At the PBEsol level, TiCo2Pt (space group P4/mmm) (remark: doubtful: the run may have ended in a false, metastable or unconverged electronic or spin state) shows a total magnetic moment per atom of 0.37 μ_B/atom. At the HISS level, CaFe2Al3 (space group P4/mmm) (on the lattice of CaRu2Al3) shows a total magnetic moment per atom of 0.87 μ_B/atom. At the SOGGA level, YbCo2 (space group Fd-3m) (+3% biaxial strain in the (001) plane) (remark: 4f moments left out) shows a total magnetic moment per atom of 0.75 μ_B/atom. At the LDA level, ZnVO<sub>3</sub> (space group Cmcm) shows a total magnetic moment per atom of 0.20 μ_B/atom. At the PBEsol+SOC level, ilmenite-type sodium manganese trichloride shows a total magnetic moment per atom of 1.00 μ_B/atom. At the rVV10 level, MoVTe<sub>4</sub> (space group P-6m2) (ε_[1-100] = -4.5%, uniaxial) shows a total magnetic moment per atom of 0.17 μ_B/atom. According to HSE03, CuAuF4 (space group C2/m) has a total magnetic moment per atom of 0.00 μ_B/atom. At the LDA level, quaternary Heusler CrFeCoGa (space group F-43m) shows a total magnetic moment per atom of 0.50 μ_B/atom. In the lab, CrFeCoGa (F-43m) shows a saturation moment per atom of 0.5175 μB (cubic quaternary Heusler, LiMgPdSn type, 8 K, magnetisation isotherm).